## CrW3C2N2 (space group P3m1, #156)
RPA@r²SCAN results
formation energy: -0.2 eV per atom

## fluorite-type SnO2
MS-B86bl results
formation energy: -1.3 eV per atom
observed: SnO2 (cassiterite, P42/mnm): formation enthalpy -581 kJ/mol (298 K)

## ordered PdGe1.5Si0.5 (space group Aem2, #39)
GGA-PBEsol results
formation energy: -0.3 eV per atom

## CsKNaAs (space group P-3m1, #164)
DFT-LDA results
formation energy: -0.5 eV per atom

## Y3Ru4Sb (space group R-3m, #166)
GGA-PBEsol results
formation energy: -0.3 eV per atom

## K2ZnCl2Br2 (space group I4/mmm, #139)
GGA-PBEsol results
formation energy: -1.6 eV per atom

## PuSb (space group P4/mmm, #123)
GGA-PBEsol results
formation energy: -0.8 eV per atom
observed: PuSb (Fm-3m): formation enthalpy -150 kJ/mol (298 K)

## TiMo4Al (space group C2/m)
r2SCAN meta-GGA results
formation energy: -0.2 eV per atom

## Sc3Au2Cu (space group P-3m1)
MACE-MPA-0 (machine-learned potential) results
formation energy: -0.6 eV per atom

## ScInSeTe2 (space group R-3m, #166), R-3m order with 0% unlike pairs
MACE-MPA-0 (machine-learned potential) results
remark: doubtful: it includes the strain energy of another functional's geometry
formation energy: -0.8 eV per atom

## Cr2Pd2AgAu3 (space group Fmmm)
DFT-LDA results
remark: doubtful: it includes the strain energy of another functional's geometry
formation energy: 0.1 eV per atom

## Ti13Fe3 (space group Amm2, #38)
MACE-MPA-0 (machine-learned potential) results
remark: doubtful: the cells may differ in a second way, such as a distortion that only some of them made, so their differences needn't come from the stated change
formation energy: -0.1 eV per atom

## Pt2NiAgAl8 (space group P2/m, #10)
GGA-PBEsol results
formation energy: -0.4 eV per atom

## ZrPdGe2 (space group P4/nmm, #129)
r2SCAN meta-GGA results
formation energy: -0.6 eV per atom

## Zr8NiPtGa2 (space group P422, #89)
MACE-MPA-0 (machine-learned potential) results
formation energy: -0.5 eV per atom

## Pb2CdHgSe4 (space group I-42m, #121)
PET-OMAD-S (machine-learned potential) results
formation energy: -0.3 eV per atom

## Cu5Hg (space group Cmmm)
r2SCAN meta-GGA results
formation energy: 0.1 eV per atom

## C2H6Hg (space group P21/c, #14)
DFT-LDA results
remark: doubtful: it includes the strain energy of another functional's geometry
formation energy: -0.1 eV per atom

## Mg4Co (space group Ibam, #72)
HSE06 hybrid DFT results
remark: doubtful: it includes the strain energy of another functional's geometry
formation energy: 0.1 eV per atom

## As2SnTeSe4 (space group P1, #1)
OFR2 results
remark: doubtful: it includes the strain energy of another functional's geometry
formation energy: -0.1 eV per atom

## Hf2ScN (space group R3m, #160)
PET-OMAD-S (machine-learned potential) results
formation energy: -1.0 eV per atom

## FeMoSe4Cl (space group P4/nmm)
rVV10 results
formation energy: -0.1 eV per atom

## Ti2Cu (space group Fd-3m, #227)
r2SCAN meta-GGA results
remark: doubtful: it includes the strain energy of another functional's geometry
formation energy: -0.1 eV per atom
observed: Ti2Cu (I4/mmm): formation enthalpy -24.6 kJ/mol (calorimetry)

## Ge6Si3C (space group I-4m2, #119)
r²SCAN-L results
remark: doubtful: it includes the strain energy of another functional's geometry
formation energy: 0.2 eV per atom

## NiCu2 (space group P-3m1, #164)
PET-OMat-S (machine-learned potential) results
formation energy: 0.0 eV per atom

## Nb3Pd4 (space group I4/mmm, #139)
r2SCAN meta-GGA results
formation energy: -0.3 eV per atom

## LaPdCuCd (space group R3m, #160)
WC results
remark: doubtful: it includes the strain energy of another functional's geometry
formation energy: -0.4 eV per atom

## GaBN2 (space group P3m1, #156)
DFT-LDA results
formation energy: -1.0 eV per atom

## ZnLa5S8 (space group I-4, #82)
GGA-PBEsol results
formation energy: -2.0 eV per atom

## LaCoGe (space group P4/nmm, #129)
MACE-MPA-0 (machine-learned potential) results
formation energy: -0.6 eV per atom

## CoNi7B4 (space group Amm2)
SOGGA results
remark: doubtful: it includes the strain energy of another functional's geometry
formation energy: -0.4 eV per atom

## Cu2In3Sn2 (space group C2/m)
GGA-PBEsol results
formation energy: 0.1 eV per atom